DFT results

Ca₁₈CrS₁₉ (space group P1̄, no. 2); r²SCAN; density: 2.65 g/cm³; energy above competing phases: 22 meV/atom; cohesive energy: 4.91 eV/atom
bismuth arsenate (space group I4₁/a, no. 88); r2SCAN+rVV10; volume: 12.5 Å³ per atom [experimental value: volume = 12.58 Å³/atom (diffraction)]
AlHF2 (space group C2/c); r2SCAN+rVV10; density: 2.76 g/cm³; energy above competing phases: 34 meV/atom; cohesive energy: 4.56 eV/atom
Li₉Rh₁₁Ga₂₄ (space group C2/m, no. 12); r²SCAN; net magnetic moment: 0.00 μB per atom
CaSiN2 (space group I-42d); a calculation of Eu²⁺'s light (r2SCAN+U ΔSCF and a learned potential's force constants); width of Eu²⁺'s emission band at 300 K: 183 meV
CdI2-type iridium ditelluride(0001) surface; RPBE; adsorption energy of O by RPBE: 2.01 eV; adsorption energy of OH by RPBE: 0.83 eV; adsorption energy of O less that of OH by RPBE: 1.18 eV
CaScO₂Cl (space group C2/m, no. 12); r²SCAN; electronic permittivity by r2SCAN: 3.30
BaLaGa(010) surface (space group Cmcm, no. 63); r2SCAN+rVV10; surface energy: 0.32 J/m²
CoBe2Al3 (space group C2/m); r²SCAN; formation energy: -0.18 eV per atom
Li₂Ba₂LaP₂ (space group R3̄m, no. 166); r²SCAN; density: 3.85 g/cm³; energy above competing phases: 34 meV/atom; cohesive energy: 3.52 eV/atom; states at Fermi level: 0.37 per eV per atom
PdInGa (space group F-43m); GGA-PBEsol; formation energy: -0.39 eV per atom
Ca₂SmMg₄Ge₄ (space group Immm, no. 71); r²SCAN; volume: 22.2 Å³ per atom